According to PET-MAD-S 1.6 (machine-learned potential), Ga3PAsSb (P3m1) has a lowest optical phonon frequency at Γ (imaginary shown as negative) of 52.96 1/cm.
At the MACE-MPA-0 (machine-learned potential) level, CoRu2Si6 (Immm) shows a lowest optical phonon frequency at Γ (imaginary shown as negative) of 129.1 1/cm.
According to EAM (force field), trigonal CoCuAl3 (#156) has a lowest optical phonon frequency at Γ (imaginary shown as negative) of 106.7 1/cm.
At the GFN1-xTB (tight binding) level, orthorhombic SiSn (#69) (-2.4% biaxial strain in the (010) plane) (remark: doubtful: it relaxed to a cell whose proportions differ from the given one's by over 8%) shows a lowest optical phonon frequency at Γ (imaginary shown as negative) of -41.19 1/cm.
At the DFT (LDA) level, L10 NiCu (-2.4% biaxial strain in the (001) plane, other dimensions held) shows a lowest optical phonon frequency at Γ (imaginary shown as negative) of 211.0 1/cm.
When unstrained TiO2 (anatase, I41/amd) is measured, the size of the birefringence is 0.073 (at 589 nm, uniaxial negative). According to DFT-PBEsol, anatase (titanium dioxide) (+3% biaxial strain in the (001) plane, other dimensions held) (remark: doubtful) has a lowest optical phonon frequency at Γ (imaginary shown as negative) of -47.03 1/cm and a birefringence Δn (n_e − n_o) of -0.065.
According to DFT-PBEsol, monoclinic KH2PO3Te (#8) has a lowest optical phonon frequency at Γ (imaginary shown as negative) of 69.25 1/cm, a ⟨ε_∞⟩ of 3.347 and a n_∞ (orientational average) of 1.829.
At the PET-OMat-S (machine-learned potential) level, tetragonal InB2AlN4 (#115) shows a lowest optical phonon frequency at Γ (imaginary shown as negative) of 132.0 1/cm.
According to SevenNet-l3i5 (machine-learned potential), chalcopyrite copper aluminum ditelluride (-2.4% uniaxial strain along [110]) has a lowest optical phonon frequency at Γ (imaginary shown as negative) of 57.27 1/cm.
At the DFT-PBE level, K2NiF4-type barium orthostannate shows a lowest optical phonon frequency at Γ (imaginary shown as negative) of 84.25 1/cm.
At the DFT-PBEsol level, rhombohedral cesium germanium chloride (#160) shows a lowest optical phonon frequency at Γ (imaginary shown as negative) of 45.39 1/cm.
According to DFT-PBE, orthorhombic InAl2P3 (#25) (-3.6% biaxial strain in the (010) plane, other dimensions held) has a lowest optical phonon frequency at Γ (imaginary shown as negative) of 57.94 1/cm.
According to GFN1-xTB (tight binding), GeSi4C4Sn (P3m1) has a lowest optical phonon frequency at Γ (imaginary shown as negative) of 22.12 1/cm.
According to DFT-PBE, a freestanding sheet of WSSe (+2% biaxial strain in its plane) has a lowest optical phonon frequency at Γ (imaginary shown as negative) of 193.9 1/cm.
As measured, ZrTiO4 (Pbcn) has a refractive index of 2.2 (film, at 500 nm). According to DFT-PBEsol, tetragonal zirconium titanate (#88) has a lowest optical phonon frequency at Γ (imaginary shown as negative) of 123.9 1/cm, a ⟨ε_∞⟩ of 6.093, a n_∞ (orientational average) of 2.468 and a birefringence Δn (n_e − n_o) of -0.197.
According to GFN1-xTB (tight binding), Al5P4As (Imm2) has a lowest optical phonon frequency at Γ (imaginary shown as negative) of 74.92 1/cm.
According to SevenNet-0+D3(BJ) (machine-learned potential), trigonal W2S3Se (#164) (-1.2% biaxial strain in the (0001) plane) has a lowest optical phonon frequency at Γ (imaginary shown as negative) of 16.41 1/cm.
According to DFT-PBE, NaMgBO3 (C2/c) has a lowest optical phonon frequency at Γ (imaginary shown as negative) of 55.77 1/cm, a ⟨ε_∞⟩ of 2.705 and a n_∞ (orientational average) of 1.645.
According to PET-OMat-S (machine-learned potential), tetragonal Sc2Al2Sn (#127) has a lowest optical phonon frequency at Γ (imaginary shown as negative) of 57.59 1/cm.
At the PET-OMat-S (machine-learned potential) level, orthorhombic Sc3CoB2C2 (#44) shows a lowest optical phonon frequency at Γ (imaginary shown as negative) of 183.2 1/cm.
At the DFT-PBEsol level, trigonal Cd2AsCl (#156) (at 1.5 GPa) shows a lowest optical phonon frequency at Γ (imaginary shown as negative) of 25.85 1/cm.
In the lab, unstrained LuF3 (Pnma) shows an electronic permittivity of 2.453 (along c, 295 K, polarized infrared reflectance) and a refractive index of 1.525 (at 589 nm, only one index listed). According to DFT-PBE, trigonal lutetium fluoride (#164) (+1.2% biaxial strain in the (0001) plane) has a lowest optical phonon frequency at Γ (imaginary shown as negative) of 125.8 1/cm, a ⟨ε_∞⟩ of 2.349, a n_∞ (orientational average) of 1.533 and a birefringence Δn (n_e − n_o) of -0.010.
At the DFT-PBEsol level, orthorhombic Pb2SnTiO6 (#25) shows a lowest optical phonon frequency at Γ (imaginary shown as negative) of -32.16 1/cm.
According to Stillinger-Weber (force field), trigonal CdZnSSe (#156) (+2% biaxial strain in the (0001) plane) has a lowest optical phonon frequency at Γ (imaginary shown as negative) of 92.84 1/cm.
At the DFT-PBEsol level, tetragonal Cd2SSe (#123) (+0.8% uniaxial strain along [001]) shows a lowest optical phonon frequency at Γ (imaginary shown as negative) of 41.18 1/cm.
According to DFT-PBEsol, BaSrTi2O6 (Amm2) (-1.2% biaxial strain in the (001) plane) has a lowest optical phonon frequency at Γ (imaginary shown as negative) of 102.0 1/cm.
At the SevenNet-l3i5+D3(BJ) (machine-learned potential) level, Sr2TiPbO6 (I4/m) shows a lowest optical phonon frequency at Γ (imaginary shown as negative) of -74.75 1/cm.
According to SevenNet-l3i5+D3(BJ) (machine-learned potential), trigonal AlInGa2O6 (#164) has a lowest optical phonon frequency at Γ (imaginary shown as negative) of 95.01 1/cm.
At the PET-OMAD-S (machine-learned potential) level, orthorhombic Mg3Se2S (#44) shows a lowest optical phonon frequency at Γ (imaginary shown as negative) of 61.43 1/cm.
According to DFT-PBE, CuPt-ordered InGaSb2 (-0.8% biaxial strain in the (0001) plane) has a lowest optical phonon frequency at Γ (imaginary shown as negative) of 35.71 1/cm.
When unstrained CsCdCl3 (P63/mmc) is measured, the refractive index is 1.75 (at 589 nm, along c, grain immersion in white light). According to DFT-PBEsol, cubic cesium cadmium chloride (+3% biaxial strain in the (001) plane) has a lowest optical phonon frequency at Γ (imaginary shown as negative) of 41.04 1/cm, a ⟨ε_∞⟩ of 3.535, a n_∞ (orientational average) of 1.880 and a birefringence Δn (n_e − n_o) of 0.004.
At the DFT-PBE level, hexagonal WMoN2 (#194) shows a lowest optical phonon frequency at Γ (imaginary shown as negative) of 74.92 1/cm.